[DFT (LDA)] WNb, (100)-oriented slab, about 10 Å thick, with Ni for the outermost Nb: density of states within about 0.2 eV of the Fermi level = 1.049 states/eV per atom
[DFT-PBEsol] vacancy-ordered double perovskite cesium hexachloroplatinate (Fm-3m), neutral cesium monovacancy, 36-atom cell: computed widest gap near the Fermi level = 1.909 eV, computed gap between filled and empty levels = 0.000 eV [experimental value: undoped Cs2PtCl6 (Fm-3m): optical gap 2.16 eV (powder)]
[DFT-PBE] BaSrHf2O6 (I-42m): mean electron mass = 0.63 electron masses
[DFT-PBEsol] Cu (copper) (Fm-3m), (110) facet, 6.3 Å film: density of states within about 0.2 eV of the Fermi level = 0.282 states/eV per atom
[PET-OMat-S (machine-learned potential)] RuNiGe2 (Pmn21): bulk modulus = 156 GPa
[DFT-PBE] β-Si3N4 (P63/m), (0001) surface, 5.8 Å film: computed smallest direct gap = 2.357 eV [experimental value: bulk Si3N4 (Fd-3m): band gap 4.85 eV (powder, soft X-ray emission and absorption)]
[DFT-PBEsol] hexagonal nickel(II) telluride(11-20) surface, 6.0 Å film: surface energy = 0.68 J/m²
[DFT-PBE] Ti2N2O (Cmc21), (110) surface, 5.1 Å film (remark: doubtful: it includes the strain energy of another functional's geometry): surface energy = 1.13 J/m²
[PBE+rVV10L] MnP-type iridium monosilicide (Pnma): density of states within about 0.4 eV of the Fermi level = 0.387 states/eV per atom
[DFT-PBE] HfTiS4(010) surface (Pc), 11.9 Å film: electron affinity = 5.45 eV
[LAK] HfZrTi2N4 (Cmmm), tungsten on the hafnium site, 1 in 4: density of states within about 0.4 eV of the Fermi level = 0.419 states/eV per atom
[DFT-PBEsol] MoRuNi(001) surface (C2/m), 12.0 Å film: surface energy = 3.26 J/m²